First-principles data

Within HSE06 hybrid DFT, In substituting for Tl in NaMoTl2F6 (Fm-3m) (1 in 6) is found to have a calculated widest gap in the density of states around E<sub>F</sub> of 2.703 eV, a calculated energy separation between the highest filled and lowest empty states of 2.703 eV, a total spin magnetic moment of the cell of 9 Bohr magnetons and a largest single-site spin moment (m<sub>max</sub>) of 1.988 Bohr magnetons.
As substituting for N in w-BN (P63mc) (1 in 36) was studied in PBE0-1/3, where its calculated widest gap in the density of states around E<sub>F</sub> equals 6.726 eV and its calculated energy separation between the highest filled and lowest empty states equals 6.726 eV. Measurements on undoped BN (hexagonal, P63/mmc) find a band gap of 6.4 eV (approximate).
Within HSE06 hybrid DFT, vanadium substituting for germanium in α-quartz GeO<sub>2</sub> (#152) (on 1 of 9 sublattice sites) is found to have a calculated widest gap in the density of states around E<sub>F</sub> of 2.867 eV, a calculated energy separation between the highest filled and lowest empty states of 2.867 eV, a total spin magnetic moment of the cell of 1 Bohr magnetons and a largest single-site spin moment (m<sub>max</sub>) of 0.794 Bohr magnetons. In experiments on undoped GeO2 (hexagonal, quartz type, P3121), the band gap is 6.6 eV.
A neutral vacancy on the lead sublattice (V<sub>Pb</sub>) in monoclinic HPbSeBr (#12) (24-atom simulation cell) was studied in r2SCAN+rVV10, where its calculated widest gap in the density of states around E<sub>F</sub> equals 2.024 eV and its calculated energy separation between the highest filled and lowest empty states equals 2.024 eV.
Within HSE06 hybrid DFT, a substitutional iridium impurity (Ir<sub>Si</sub>) in BC8 Si (on 1 of 64 sublattice sites) is found to have a calculated widest gap in the density of states around E<sub>F</sub> of 0.324 eV and a calculated energy separation between the highest filled and lowest empty states of 0.000 eV. When undoped Si (Ia-3) is measured, the band gap is 0.03 eV (far-infrared transmission).
Within DD-RSH-CAM, arsenic substituting for nickel (As<sub>Ni</sub>) (site 2 of 2) in alpha-MoNiO<sub>4</sub> (#12) (on 1 of 4 sublattice sites) is found to have a calculated widest gap in the density of states around E<sub>F</sub> of 1.460 eV, a calculated energy separation between the highest filled and lowest empty states of 0.000 eV, a total spin magnetic moment of the cell of 5 Bohr magnetons and a largest single-site spin moment (m<sub>max</sub>) of 1.825 Bohr magnetons. In the lab, undoped MoNiO4 (C2/m) shows a band gap of 2.0 eV.
Within B1WC, V4HfTiO10 (Amm2) is found to have a calculated widest gap in the density of states around E<sub>F</sub> of 1.612 eV, a calculated energy separation between the highest filled and lowest empty states of 1.612 eV and a largest single-site spin moment (m<sub>max</sub>) of 1.839 Bohr magnetons.
Within r2SCAN meta-GGA, gallium substituting for lead (Ga<sub>Pb</sub>) in zero-dimensional perovskite PbCs<sub>4</sub>Br<sub>6</sub> (on 1 of 4 sublattice sites) is found to have a calculated widest gap in the density of states around E<sub>F</sub> of 2.189 eV and a calculated energy separation between the highest filled and lowest empty states of 0.598 eV. When undoped PbCs4Br6 (R-3c) is measured, the optical gap is 3.9 eV (Pb2+ A-band transition energy).